Benchmark for C6H7ClIN (Pca21)

Volume: calculated: r2SCAN+rVV10 13.3 Å³/atom | experiment: 13.69 Å³/atom (123 K, diffraction)